First-principles data

1. CaB2SnO6 (R-3): PBE V/N 11 Å³ per atom [experiment: volume 10.96 Å³/atom (diffraction)]
2. WMoSSe3 (P3m1): GFN1-xTB (tight binding) V/N 19 Å³ per atom
3. Bi$_{2}$Cs (Fd$\bar{3}$m): LDA V/N 37 Å³ per atom
4. ordered GeS$_{0.375}$Se$_{0.25}$Te$_{0.375}$ (C2/m), pressure: 4.5 GPa: PBEsol V/N 21 Å³ per atom
5. ordered GaAs$_{0.4}$Sb$_{0.6}$ (R3m): PBE V/N 28 Å³ per atom
6. N$_{2}$O$_{3}$Zr$_{3}$ (Cmc2$_{1}$), biaxial ε$_{∥}$ = +0.75%, (001) plane: PBEsol V/N 14 Å³ per atom
7. spinel CdIn$_{2}$O$_{4}$ (Fd$\bar{3}$m): SevenNet-0+D3(BJ) (machine-learned potential) V/N 14 Å³ per atom [experiment: volume 13.75 Å³/atom (diffraction)]
8. ordered In$_{0.5}$Al$_{0.5}$P$_{0.75}$As$_{0.25}$ (Pm): PBEsol V/N 23 Å³ per atom
9. lead hafnium niobium oxide Pb₂HfNbO₆ (P4/mmm, tetragonal), under 5 GPa pressure: MACE-MPA-0 (machine-learned potential) V/N 14 Å³ per atom
10. ordered Al$_{0.75}$Ga$_{0.25}$As (P$\bar{4}$3m): PET-OMAD-S (machine-learned potential) V/N 23 Å³ per atom
11. Al$_{3}$GaIn$_{2}$N$_{6}$ (P31m), uniaxially strained by +1.2% along [0001]: MACE-MPA-0+D3(BJ) (machine-learned potential) V/N 12 Å³ per atom
12. Al$_{3}$CuIrNi (P4mm): PBEsol V/N 13 Å³ per atom
13. Al$_{6}$NiSi$_{4}$Tm$_{2}$ (R$\bar{3}$m): PBE V/N 19 Å³ per atom
14. C$_{7}$GeSi$_{8}$ (Pm): PET-OMAD-S (machine-learned potential) V/N 11 Å³ per atom
15. YErV<sub>2</sub>O<sub>8</sub> (yttrium erbium vanadium oxide) (I-4, no. 82), +3% biaxial strain in the (001) plane: MACE-MPA-0+D3(BJ) (machine-learned potential) V/N 12 Å³ per atom
16. ordered Zr$_{0.25}$Ti$_{0.75}$Si (Cc), biaxial ε$_{∥}$ = -0.75%, (001) plane: PBE V/N 15 Å³ per atom
17. Cu1 Mg1 O2 (P6̄m2), -1% biaxial strain parallel to (0001): PBEsol+U V/N 11 Å³ per atom
18. Mg$_{2}$Si (Fm$\bar{3}$m): WC V/N 21 Å³ per atom [experiment: volume 21.22 Å³/atom (diffraction)]
19. PbCdS2 (P4/mmm), at 1.5 GPa: SCAN V/N 23 Å³ per atom
20. Bi$_{2}$Sb$_{4}$Te$_{9}$ (P$\bar{3}$m1): PBE+D3(BJ) V/N 32 Å³ per atom
21. CaF$_{6}$Sn (R$\bar{3}$): PBE V/N 19 Å³ per atom
22. InNbS4 (Cmmm), at 2 GPa: PBE V/N 22 Å³ per atom
23. CrO$_{6}$Te (P4mm): PET-OMat-S (machine-learned potential) V/N 13 Å³ per atom
24. CoIrMo$_{6}$ (Pm$\bar{3}$), biaxial ε$_{∥}$ = +0.75%, (111) plane: PBE V/N 15 Å³ per atom
25. N$_{2}$NbTi (P4/mmm), biaxial ε$_{∥}$ = +1%, (100) plane: rev-vdW-DF2 V/N 10 Å³ per atom
26. rock salt NTi, uniaxially strained by -1% along [110]: r2SCAN V/N 9 Å³ per atom [experiment: unstrained NTi (Fm-3m): volume 9.51 Å³/atom (diffraction)]
27. WTiSi2 (Pmm2), +2% biaxial strain in the (001) plane: PET-MAD-S 1.6 (machine-learned potential) V/N 15 Å³ per atom
28. HfO$_{8}$TaTi$_{2}$ (Pmmm), biaxial ε$_{∥}$ = +0.5%, (001) plane: r2SCAN V/N 11 Å³ per atom
29. GeLi$_{2}$O$_{3}$ (Cmc2$_{1}$): PBE+D3(BJ) V/N 11 Å³ per atom [experiment: volume 10.66 Å³/atom (diffraction)]
30. CuO (P4$_{2}$/mmc), pressure: 4 GPa: PET-MAD-S 1.6 (machine-learned potential) V/N 10 Å³ per atom [experiment: CuO (C2/c) at ambient pressure: volume 10.13 Å³/atom (diffraction)]
31. AgO$_{3}$V (Fd$\bar{3}$m): PBE V/N 12 Å³ per atom [experiment: AgO3V (C2/c): volume 14.08 Å³/atom (diffraction)]
32. ordered Sn$_{0.5}$Si$_{0.5}$O$_{2}$ (Cmmm), biaxial ε$_{∥}$ = +2%, (001) plane: CHGNet 0.3.0 (machine-learned potential) V/N 10 Å³ per atom